TM predicts that cubic MgNi2 intermetallic (space group Fd-3m, #227) has an electronic DOS in a window of about ±0.4 eV centered on the Fermi energy of 0.904 states/eV per atom.
HISS gives the (100) face of tetragonal BaLaAu4 intermetallic (space group I-4m2, #119) (4.2-Å-thick slab) an electronic DOS in a window of about ±0.2 eV centered on the Fermi energy of 0.494 states/eV per atom.
DFT-PBEsol predicts that the (11-20) face of rhombohedral YCaSeS (space group R3m, #160) (7.9-Å-thick slab) has a calculated VBM–CBM gap of 0.0 eV.
DFT-PBEsol gives the neutral Nb vacancy (V_{Nb}) (site 1 of 2) in tetragonal TaNb2MoCo12 intermetallic (space group I4mm, #107) (32-atom simulation cell) an electronic DOS in a window of about ±0.4 eV centered on the Fermi energy of 1.163 states/eV per atom, a DOS spin polarization near EF of -31.13 %, a net spin magnetic moment per cell of 13.53 μ_B and a highest spin magnetic moment among all atomic sites of 0.915 μ_B.
PET-OMat-S (machine-learned potential) gives a neutral Y-on-Pd antisite defect (Y_{Pd}) (site 1 of 3) in tetragonal Y2Pd4Ga3Ge (yttrium palladium gallium germanide) (space group P-4m2, #115) (30-atom cell, chemical potentials of the pure elements) an energy of formation of 1.3 eV.
SOGGA gives the (110) face of tetragonal Ag5Cu intermetallic (space group P4/mmm, #123) (8.1-Å-thick slab) an E_vac − EF of 4.3 eV.
DFT (r2SCAN) predicts that a Ti-on-Sc substitution (Ti_{Sc}) in rhombohedral Sc2SnAs (scandium tin arsenide) (space group R-3m, #166) (1/14 substitution) has an electronic DOS in a window of about ±0.4 eV centered on the Fermi energy of 0.406 states/eV per atom.
DFT (r2SCAN) predicts that monoclinic TiNb3Co4Si4 (titanium niobium cobalt silicide) (space group Pm, #6) has a ρ of 6.276 g/cc, an average nearest-neighbor distance ⟨dNN⟩ of 2.389 Å, an a-axis lattice constant of 6.664 Å, a length of lattice vector b of 3.835 Å, a c-axis length of 7.331 Å and a ∠(a, c) of the conventional cell of 107.7 deg.
OFR2 gives trigonal LaAuZnAs2 (lanthanum gold zinc arsenide) (space group P3m1, #156) (remark: doubtful: it includes the strain energy of another functional's geometry) a formation energy per atom of -0.8 eV atom⁻¹.
hybrid DFT (HSE06) gives Y5SiSe5 (space group C2/m) a calculated VBM–CBM gap of 0.0 eV.
In experiments on Ta2SrBaN2O4 (alloy, Pm-3m), the band gap is 1.95 eV (diffuse reflectance). vdW-DF3-opt1 predicts that monoclinic Ta2SrBaN2O4 (space group Cm, #8) has a calculated VBM–CBM gap of 0.6 eV.
Experimentally, WO3 (P21/c) has a band gap of 2.6 eV (bulk). ωB97X predicts that α-WO3 (space group P4/ncc, #130) has a calculated max. energy gap near EF of 7.229 eV and a calculated energy of the lowest unoccupied state relative to the highest occupied state of 7.229 eV.
DFT-PBEsol predicts that the (100) face of monoclinic W2P3 (tungsten phosphide) (space group C2/m, #12) (10.4-Å-thick slab) has an electronic DOS in a window of about ±0.2 eV centered on the Fermi energy of 0.344 states/eV per atom.
DFT (r2SCAN) gives the (11-20) face of rhombohedral PdCoGe2Si2 (space group R3m, #160) (5.9-Å-thick slab) an E_vac − EF of 4.8 eV.
DFT (r2SCAN) predicts that a Cd-on-Cu substitution (Cd_{Cu}) in hexagonal Ba2CuZn intermetallic (space group P6_3/mmc, #194) (1/8 substitution) has an a-axis lattice constant of 4.550 Å, a c-axis length of 17.18 Å, a mean distance between the dopant and its 3 nearest neighbours of 2.749 Å and a relative change in mean atomic volume of 2.020 %.
GAM gives the (11-20) face of trigonal MnTlAsI6 (space group P312, #149) (11.0-Å-thick slab) (remark: doubtful: it includes the strain energy of another functional's geometry) a γ_surf of 0.0 J/m².
EAM (force field) predicts that the (100) face of orthorhombic W7Ag intermetallic (space group Cmmm, #65) (7.9-Å-thick slab) has a γ_surf of 2.7 J/m².
DFT (LDA) gives the (100) face of orthorhombic NiGe (space group Pnma, #62) (10.6-Å-thick slab) an electronic DOS in a window of about ±0.2 eV centered on the Fermi energy of 0.453 states/eV per atom.
r2SCAN+rVV10 gives the (100) face of tetragonal MoIr2Co intermetallic (space group I4/mmm, #139) (7.6-Å-thick slab) an electronic DOS in a window of about ±0.2 eV centered on the Fermi energy of 0.905 states/eV per atom, a DOS spin polarization near EF of 0.91 % and a highest spin magnetic moment among all atomic sites of 2.068 μ_B.
r2SCAN+D3(BJ)-ATM gives the (110) face of tetragonal Li4IrO4 (lithium iridium oxide) (space group I4/m, #87) (10.1-Å-thick slab) (remark: not the ground state) an electron affinity χ of 3.5 eV.
DFT (r2SCAN) predicts that a Si-on-Ge substitution (Si_{Ge}) in tetragonal Ni2ZrGe2 (nickel zirconium germanide) (space group I4/mmm, #139) (1/10 substitution) has an electronic DOS in a window of about ±0.4 eV centered on the Fermi energy of 0.618 states/eV per atom.
DFT (r2SCAN) predicts that the (11-20) face of rhombohedral HfTiNi2Si2 (hafnium titanium nickel silicide) (space group R3m, #160) (4.0-Å-thick slab) has a γ_surf of 2.4 J/m².
hybrid DFT (HSE06) predicts that a La-on-Y substitution (La_{Y}) in β-Y2Si2O7 (space group C2/m, #12) (1/6 substitution) has a calculated max. energy gap near EF of 6.578 eV and a calculated energy of the lowest unoccupied state relative to the highest occupied state of 6.578 eV.
When Ba2BiInSe5 (Cmc21) is measured, a = 4.328, b = 19.117, c = 13.181 Å (293 K, diffraction, on the paper's own axes). hybrid DFT (HSE06) gives orthorhombic Ba2BiInSe5 (barium bismuth indium selenide) (space group Cmc2_1, #36) an a-axis lattice constant of 4.327 Å, a length of lattice vector b of 19.29 Å and a c-axis length of 13.34 Å.